Simulation summary

Task: estimate the PET-OMat-S (machine-learned potential) result for intermetallic Ru2RhNi in No. 47.
Answer: formation energy 0.1 eV per atom

Task: estimate the PET-MAD-S 1.6 (machine-learned potential) result for Y2ScBN4 in No. 10.
Answer: formation energy -1.0 eV per atom

Q: What does SevenNet-l3i5 (machine-learned potential) give for HfSiO4 in No. 7?
A: The formation energy is -3.0 eV per atom.
In experiments on HfSiO4 (I41/amd), the formation enthalpy is -2050 kJ/mol (powder, 298 K, drop solution calorimetry).

Q: What does DFT-PBE give for In6AsSb5 in No. 8 (remark: doubtful: it includes the strain energy of another functional's geometry)?
A: The formation energy is -0.1 eV per atom.

Q: What does SevenNet-l3i5 (machine-learned potential) give for AgTlTe2 in I-4m2?
A: The formation energy is 0.0 eV per atom.
Experiment gives it a formation enthalpy of -0.1853 eV/atom (298 K, EMF).

Task: estimate the PET-MAD-S 1.6 (machine-learned potential) result for Pb7Si (lead silicide) in No. 156.
Answer: formation energy 0.3 eV per atom

Q: What does MACE-MPA-0 (machine-learned potential) give for HfZr3Se8 (hafnium zirconium selenide) in No. 65?
A: The formation energy is -1.0 eV per atom.

Q: What does DFT-PBE give for Ti2MoCN2 in Imm2?
A: The formation energy is -1.2 eV per atom.

Task: estimate the MACE-MPA-0+D3(BJ) (machine-learned potential) result for PbSrTi2O6 (lead strontium titanium oxide) in No. 123.
Answer: formation energy -2.9 eV per atom

Task: estimate the PBE+D3(BJ) result for NbReS3Se in No. 156.
Answer: formation energy -0.7 eV per atom

Q: What does PBE+U give for ZnMn2Ti2O8 (zinc manganese titanium oxide) in No. 64?
A: The formation energy is -2.6 eV per atom.

Q: What does DFT (r2SCAN) give for Na2Cu2SeTe in P4mm?
A: The formation energy is -0.6 eV per atom.

Q: What does DFT-PBE give for Ag3NbS4 (silver niobium sulfide) in No. 215?
A: The formation energy is -0.6 eV per atom.

Task: estimate the DFT-PBEsol result for PbSi (lead silicide) in No. 225 (remark: doubtful: it includes the strain energy of another functional's geometry).
Answer: formation energy 0.5 eV per atom

Q: What does PET-OMat-S (machine-learned potential) give for a sheet of Sn2S2SeTe (remark: doubtful: the cells may differ in a second way, such as a distortion that only some of them made, so their differences needn't come from the stated change)?
A: The formation energy is -0.3 eV per atom.

Q: What does PBE+D3(BJ) give for WMo3S8 (tungsten molybdenum sulfide) in No. 187?
A: The formation energy is -1.0 eV per atom.

Q: What does DFT-PBE give for half-Heusler MgPtSb in No. 216?
A: The formation energy is -0.7 eV per atom.

Task: estimate the PBE+U result for Ba3V2O7 (barium vanadium oxide) in No. 139.
Answer: formation energy -2.9 eV per atom

Task: estimate the TPSS result for NaLaZr2O6 (sodium lanthanum zirconium oxide) in No. 123 (remark: doubtful: it includes the strain energy of another functional's geometry).
Answer: formation energy -3.2 eV per atom

Q: What does DFT-PBEsol give for HfGeO4 in No. 115?
A: The formation energy is -2.5 eV per atom.

Task: estimate the DFT-PBE result for KNaTaNbO6 in Pmmm.
Answer: formation energy -2.6 eV per atom

Q: What does PET-OMat-S (machine-learned potential) give for Zn2SeTe in No. 6 (Pm configuration, 44% heteroatomic pairs)?
A: The formation energy is -0.6 eV per atom.

Task: estimate the WC result for HfZrN2 (hafnium zirconium nitride) in No. 12 (remark: doubtful: it includes the strain energy of another functional's geometry).
Answer: formation energy -2.1 eV per atom

Task: estimate the DFT (LDA) result for CuO (copper oxide) in No. 129.
Answer: formation energy -0.6 eV per atom
Measurements on CuO (monoclinic, C2/c) find a formation enthalpy of -157.3 kJ/mol.